- tetrasodium orthosilicate (Na<sub>4</sub>SiO<sub>4</sub>) (P-1): r²SCAN net moment 0.00 μB per atom
- Ge<sub>13</sub>Hf<sub>8</sub>Te<sub>3</sub> (P-1): r²SCAN energy of formation -0.56 eV per atom
- dicalcium magnesium disilicate (Ca<sub>2</sub>MgSi<sub>2</sub>O<sub>7</sub>) (P-42<sub>1</sub>m): r²SCAN density 2.97 g/cm³, cohesive energy 6.15 eV/atom [expt.: density 2.9375 g/cm³ (melilite, 298 K, X-ray density)]
- BaO<sub>5</sub>Ra<sub>2</sub>Ti (P4/mmm): r²SCAN energy of formation -3.03 eV per atom
- yttrium oxide fluoride (YOF) (Fddd): GGA-PBEsol energy of formation -3.91 eV per atom [expt.: YOF (R-3m): formation enthalpy -1235 kJ/mol (powder, 298 K, oxide melt drop solution calorimetry)]
- Ba<sub>3</sub>Mo<sub>4</sub>P<sub>6</sub>Ru<sub>2</sub> (I4/mmm): GGA-PBE net moment 0.00 μB per atom
- trigonal Sm₂CuAuPb₂(101̄2) surface (#156): RPBE (remark: relaxed again to a volume 9% larger than its try's) adsorption energy of C by RPBE 2.71 eV
- ZnTe with dopant densities of 10^18.85 cm⁻³ for Li and 10^20.7 cm⁻³ for S after growth at 1000 °C with anion share 1: VASP (PBEsol with hybrid band edges) (remark: in holes, at the solubility limit) log10 of the doping limit per cm³ 19.06
- CsBS2 (C2/c): HSE theoretical band gap 3.97 eV
- CaPdSb (F-43m): r²SCAN energy of formation -0.90 eV per atom
- Si: the Si(001) surface with 3 Cl, 1 P and 1 Si added, structure e0b22a: r²SCAN energy from the start -0.25 eV
- Cl<sub>6</sub>Pb<sub>2</sub>Pd (C2/m), Tl<sub>Pb</sub> defect: the study of a defect (r2SCAN, against HSE06's band edges) defect's formation energy in mid-gap, under the growth that favours it 0.48 eV